Simulation summary

According to HSE06, Sc2TiGeC (P4/mmm) has a formation energy of -0.76 eV/atom.
At the r²SCAN level, Li2Ga2S3Se (C2) shows a volume of 20.8 Å³/atom.
At the r²SCAN-L level, PdSn2 (Fm-3m) shows a volume of 23.1 Å³/atom. When PdSn2 (I41/acd) is measured, the volume is 21.37 Å³/atom (diffraction).
According to HSE06, SrCuIn2Ge (I4mm) has a calculated band gap of 0.00 eV.
According to LDA, MgRh5 (P-62m) (+2% (0001) biaxial strain) has a calculated band gap of 0.00 eV.
At the SCAN+rVV10 level, titanium(IV) telluride (TiTe2) (I4/mmm) shows a density of states within about 0.2 eV of the Fermi level of 0.527 states/eV per atom, a spin polarisation near the Fermi level of 77.40 % and a largest spin moment on one atom of 1.365 μB.
According to DD-r²SCANH, Al3P2As (Imm2) (+1.6% (001) biaxial strain) has a calculated band gap of 2.22 eV.
According to PET-OMAD-S (machine-learned potential), KRbTeSe (P3m1) has a volume of 38.9 Å³/atom.
At the vdW-DF2 level, Sc3In2GaN6 (P3m1) (remark: doubtful: it includes the strain energy of another functional's geometry) shows a formation energy of -1.04 eV/atom.
According to RPA@r²SCAN, PdMnO2 (R-3m) has a formation energy of -1.34 eV/atom.
At the HISS+SOC level, BaCaAg2As2 (C2/m) shows a calculated band gap of 0.73 eV.
According to PBEsol+DMFT, SrMo2O4 (I41/amd) (remark: doubtful: the run may have ended in a false, metastable or unconverged electronic or spin state) has a largest lasting moment of a d shell in the paramagnet of 2.326 μB and a largest instantaneous moment of a d shell of 2.619 μB.
At the HSE06 level, La2NiAs2 (I4/mmm) shows a density of states within about 0.2 eV of the Fermi level of 0.143 states/eV per atom, an elastic constant C11 of 121.5 GPa, an elastic constant C12 of 57.52 GPa, an elastic constant C13 of 2.34 GPa, an elastic constant C33 of 131.9 GPa and an elastic constant C44 of -12.81 GPa.
At the optB88-vdW level, Hf3NbC4 (Cmmm) shows a volume of 12.0 Å³/atom.
At the r²SCAN level, CsSrH2F (P4/mmm) (under 0.5 GPa pressure) shows a volume of 22.0 Å³/atom.
According to PBEsol, Ga2Al3P3As2 (R3m) (remark: without LO-TO splitting) has a highest zone-center phonon of 445 cm-1.
According to r²SCAN, Sb4O7 (P-1) (remark: without LO-TO splitting) has a highest zone-center phonon of 776 cm-1.
According to MACE-MPA-0 (machine-learned potential), LuGeS (P4/nmm) has a volume of 19.4 Å³/atom.
At the SevenNet-0 (machine-learned potential) level, paramontroseite vanadium(IV) oxide (Pnma) (+2.4% (010) biaxial strain) shows a lowest optical phonon at the zone centre (negative if imaginary) of -68.61 cm⁻¹.
At the rVV10 level, Nb3SeTe8 (C2/m) shows a bulk modulus of 37 GPa.
At the HSE06 level, CuPbGeAs3 (P1) shows an energy of mixing from CuGe2As3 and CuPb2As3 in the Cc structure of 7.330 meV/atom.
According to SevenNet-0 (machine-learned potential), Pb4CdS3Se2 (I4mm) (remark: without LO-TO splitting) has a highest zone-center phonon of 217 cm-1.
According to PBEsol, MoWO6 (P-1) has a formation energy of -2.09 eV/atom.
According to PBEsol, BaCa2Bi2 (P-3m1) has an electron effective mass of 0.48 m_e.